DFT results

When CuCNS (Pbca) is measured, the volume is 16.53 Å³/atom (diffraction). Within r²SCAN, 3R beta-CuCNS (R3m) is found to have a volume of 17.0 Å³/atom.
Within r²SCAN, Mg6Ga2N (Fm-3m) is found to have a density of 3.151 g/cm³, a mean distance to the nearest neighbour of 2.317 Å, a lattice constant a of 8.577 Å and a mean distance from the Ga site to its 12 nearest neighbours of 3.032 Å.
M-yttrium orthotantalate (+2% uniaxial deformation along [100]) was studied in PET-OMAD-S (machine-learned potential), where its lowest optical phonon at the zone centre (negative if imaginary) equals 105.8 cm⁻¹.
Within PBEsol+DMFT, rhombohedral VSTe (R-3m, no. 166) is found to have a largest lasting moment of a d shell in the paramagnet of 1.036 μB, a largest instantaneous moment of a d shell of 2.082 μB and a mass enhancement of the quasiparticles of 2.050.
trigonal indium gallium nitride In2GaN3 (P-3m1, no. 164) was studied in r²SCAN, where its theoretical band gap equals 0.89 eV.
monoclinic Co-Pt-Cu-Ni compound Co3Pt6Cu2Ni (C2/m, no. 12) was studied in r²SCAN, where its magnetic moment equals 0.65 μB/atom.
Within LDA, tetragonal Ba-Zn-Cu compound Ba2ZnCu (P4/mmm, no. 123) is found to have a volume of 29.0 Å³/atom.
rhombohedral Cd3Hg2SeTe4 (R3m, no. 160) was studied in Stillinger-Weber (force field), where its bulk modulus equals 44 GPa.
CaAuSi (P4/nmm) (on the lattice of CaRhSi) was studied in PBEsol, where its resistivity times mean free path, ρλ (along c) equals 31.24 10⁻¹⁶ Ω m².
Within HSE06, triclinic W-Nb-Mo compound W2NbMo (P-1, no. 2) is found to have a density of states within about 0.4 eV of the Fermi level of 0.335 states/eV per atom and an energy of mixing from WMo and WNb in the P21/m structure of -62.43 meV/atom.
CsYIn2Br6 (R3) was studied in r²SCAN, where its static dielectric constant equals 12.6.
tetragonal copper indium gallium telluride Cu2InGaTe4 (I-4, no. 82) (+2.25% (110) biaxial strain) was studied in PBEsol (remark: without LO-TO splitting), where its highest zone-center phonon equals 189 cm-1.
tetragonal copper zirconium sulfide Cu4ZrS4 (I-42m, no. 121) (-0.8% (110) biaxial strain) was studied in r²SCAN, where its energy relative to the unstrained cell equals 1.097 meV/atom and its mean in-plane stress, positive in tension equals -1.212 GPa.
Within AM05, tetragonal NbSiP (P4/nmm, no. 129) is found to have a volume of 14.8 Å³/atom.
monoclinic sodium actinium yttrium selenide Na2AcYSe4 (P2/m, no. 10) was studied in r²SCAN (remark: without LO-TO splitting), where its highest zone-center phonon equals 195 cm-1.
Within HSE06, BaMgAg2In (I-4m2) is found to have a lowest optical phonon at the zone centre (negative if imaginary) of 69.49 cm⁻¹.